Calculated properties

GGA-PBEsol gives CoGe2I6 (No. 12) a largest local magnetic moment (spin contribution) of 2.228 μB. GGA-PBEsol predicts that CaCoOS (No. 36) has a largest local magnetic moment (spin contribution) of 1.791 μB. In experiments on CaCoOS (P63mc), the ordered moment is 2.72 μB (for Co, 8 K, neutron powder diffraction). r²SCAN predicts that VTe2 (P-6m2) (+1% biaxial strain in the (0001) plane) has a largest local magnetic moment (spin contribution) of 1.203 μB. HSE predicts that CuGeF6 (P-1) (-0.5% biaxial strain in the (001) plane) has a largest local magnetic moment (spin contribution) of 0.869 μB. EV93 predicts that K2MnCl4Br2 (No. 139) ((001) in-plane biaxial strain of +1.2%) has a largest local magnetic moment (spin contribution) of 3.021 μB. GGA-PBEsol gives ScMnRhPt (No. 216) a largest local magnetic moment (spin contribution) of 3.920 μB. HSE gives BaNi2Si2O7 (No. 139) (remark: not the ground state) a largest local magnetic moment (spin contribution) of 1.719 μB. HSE predicts that LaMnSbO6 (No. 149) has a largest local magnetic moment (spin contribution) of 2.759 μB. HSE gives Mn3V2O8 (No. 2) (fixed Zn3V2O8 cell) a largest local magnetic moment (spin contribution) of 4.292 μB. In the lab, unstrained Mn3V2O8 (Cmce) shows an ordered moment of 3.9 μB (for Mn, 3.04 K, neutron powder diffraction). r²SCAN gives MnCo3Se4 (P-43m) (remark: doubtful) a largest local magnetic moment (spin contribution) of 3.731 μB. HSE gives AgCuF6 (No. 148) ((11-20) biaxial strain, ε_∥ = +2.4%, ε_⊥ = 0) a largest local magnetic moment (spin contribution) of 1.241 μB and a mean in-plane stress (negative in compression) of 2.506 GPa. r2SCAN+D3(BJ)-ATM predicts that YTiBr2Cl4 (No. 1) has a largest local magnetic moment (spin contribution) of 0.866 μB and a formation energy referenced to the P1 phases of YBrCl2 and TiBrCl2 of 10.89 meV atom⁻¹. LAK predicts that Cu2NiSiO4 (P2/m) (-0.8% uniaxial strain along [001]) has a largest local magnetic moment (spin contribution) of 1.648 μB. HSE gives GdMoN3 (Cmcm) a largest local magnetic moment (spin contribution) of 6.845 μB. rVV10 predicts that MoN2F4 (No. 2) (-0.8% [100] uniaxial strain) has a largest local magnetic moment (spin contribution) of 1.197 μB, a ΔE vs. the undeformed cell of 0.406 meV atom⁻¹ and an applied uniaxial stress (σ > 0 for tension) of -1.004 GPa. PBEsol+U predicts that In2MnZnF6 (No. 225) has a largest local magnetic moment (spin contribution) of 4.535 μB. TM gives CrTi2SiC4 (No. 156) a largest local magnetic moment (spin contribution) of 1.906 μB. r2SCAN+rVV10 predicts that La2Mn2O3S2 (No. 139) (fixed La2Fe2O3S2 cell) has a largest local magnetic moment (spin contribution) of 4.123 μB. mTASK predicts that Gd2Si2O7 (No. 12) has a largest local magnetic moment (spin contribution) of 6.772 μB. HSE predicts that perovskite YRuO3 ((010) in-plane biaxial strain of +0.8%) has a largest local magnetic moment (spin contribution) of 0.698 μB, a ΔE vs. the undeformed cell of 1.763 meV atom⁻¹ and a mean in-plane stress (negative in compression) of 3.098 GPa. Experiment gives unstrained YRuO3 (Pnma) an ordered moment of 0.33 μB (for Ru, 1.7 K, neutron powder diffraction). DFT-LDA gives PbRuTeO6 (No. 149) (under 5 GPa pressure) a largest local magnetic moment (spin contribution) of 1.027 μB. TASK gives Cs2SrMnBr6 (No. 225) a largest local magnetic moment (spin contribution) of 4.557 μB. sX-LDA gives rhombohedral LaFeO3 (R-3c) a largest local magnetic moment (spin contribution) of 4.512 μB. As measured, LaFeO3 (orthorhombic perovskite, Pnma) has an ordered moment of 4.6 μB (for Fe). PBEsol+SOC predicts that Na3MnH6 (No. 148) ((11-20) in-plane biaxial strain of -3.6%) has a largest local magnetic moment (spin contribution) of 2.087 μB and a largest orbital moment magnitude on any atom of 0.074 μB.